Computed values

rhombohedral Hg3CdS3Se (space group R3m)
functional: HSE06 hybrid DFT
volume: 26.7 Å^3/atom

monoclinic MgPbSSe (space group C2/m)
functional: r2SCAN meta-GGA
volume: 23.4 Å^3/atom

tetragonal Pb2Fe (space group P42/mnm)
functional: r2SCAN meta-GGA
remark: not the ground state
volume: 26.6 Å^3/atom

cubic AuNaTe (space group F-43m)
functional: PET-MAD-S 1.6 (machine-learned potential)
volume: 24.9 Å^3/atom
experimental value: AuNaTe (P63/mmc): volume 25.54 Å³/atom (diffraction)

2H-MoTe2 (space group P63/mmc), +2% uniaxial strain along [0001]
functional: r2SCAN+rVV10
volume: 26.1 Å^3/atom
experimental value: unstrained MoTe2 (P63/mmc): volume 24.96 Å³/atom (diffraction)

monoclinic Sn2InCu6Rh3 (space group C2/m)
functional: HSE06 hybrid DFT
volume: 14.4 Å^3/atom

galena (PbS) (space group Fm-3m)
functional: DFT-LDA
volume: 25.0 Å^3/atom
experimental value: volume 25.91 Å³/atom (150 K, diffraction)

orthorhombic Ru2ZnMo3V6 (space group Immm)
functional: r2SCAN meta-GGA
volume: 13.8 Å^3/atom

hexagonal Ti3Ta2HfN6 (space group P-6m2)
functional: DFT (PBEsol)
volume: 10.0 Å^3/atom

monoclinic NiCo2Au3O6 (space group C2/m)
functional: HISS
remark: not the ground state
volume: 11.0 Å^3/atom

orthorhombic Pt2YLa (space group Amm2)
functional: MACE-MPA-0 (machine-learned potential)
volume: 24.1 Å^3/atom

Sc2N (space group P63mc), +3.6% biaxial strain in the (11-20) plane
functional: OFR2
volume: 16.8 Å^3/atom

rhombohedral HgCd2Be2S5 (space group R3m)
functional: DFT (PBEsol)
volume: 20.3 Å^3/atom

cubic ZrHfBa2O6 (space group Fm-3m)
functional: MS1
volume: 14.7 Å^3/atom

cubic InAgZr6 (space group Pm-3)
functional: DFT-LDA
volume: 20.3 Å^3/atom

rhombohedral GaRu2Mn (space group R-3m)
functional: HSE06 hybrid DFT
volume: 13.4 Å^3/atom

monoclinic Ta3CN2 (space group Cm)
functional: r2SCAN meta-GGA
volume: 11.0 Å^3/atom

Ru5Cu (space group P-6m2)
functional: rev-vdW-DF2
volume: 13.4 Å^3/atom

tetragonal Ag5Rh (space group P4/mmm)
functional: DFT (PBEsol)
volume: 16.1 Å^3/atom

rhombohedral In2ScYN4 (space group R3m), -1% uniaxial strain along [0001]
functional: DFT (PBEsol)
volume: 12.6 Å^3/atom

monoclinic AlGaIn4NP5 (space group Cm)
functional: r2SCAN0
volume: 21.7 Å^3/atom

cubic zinc(II) selenide, +3% uniaxial strain along [001]
functional: DFT-LDA
volume: 21.9 Å^3/atom
experimental value: unstrained ZnSe (F-43m): volume 22.76 Å³/atom (diffraction)

tetragonal SnGe2SiO8 (space group P-4)
functional: PET-MAD-S 1.6 (machine-learned potential)
volume: 16.8 Å^3/atom

tetragonal InScBi2O (space group P4/mmm)
functional: DFT (PBEsol)
volume: 22.9 Å^3/atom

monoclinic AlIn3N3As (space group Cm)
functional: DFT (PBEsol)
volume: 16.5 Å^3/atom

rhombohedral NiRhSi4 (space group R-3m)
functional: HSE06 hybrid DFT
volume: 13.9 Å^3/atom

rhombohedral GeSi7C2 (space group R3m), -3% biaxial strain in the (0001) plane
functional: PET-MAD-S 1.6 (machine-learned potential)
volume: 15.6 Å^3/atom

trigonal PbAs2O6 (space group P-31m)
functional: DFT (PBEsol)
volume: 12.8 Å^3/atom

tetragonal HfMgSb (space group P4/nmm)
functional: DFT (PBEsol)
volume: 22.2 Å^3/atom

rhombohedral CrVZr2 (space group R-3m)
functional: DFT (PBEsol)
volume: 17.3 Å^3/atom

Gd3ScO (space group Pm-3m), -1.2% biaxial strain in the (001) plane
functional: HISS
remark: not the ground state
volume: 24.4 Å^3/atom

Ga3AlP2As2 (space group Pmm2), at 1.5 GPa
functional: GFN1-xTB (tight binding)
volume: 22.1 Å^3/atom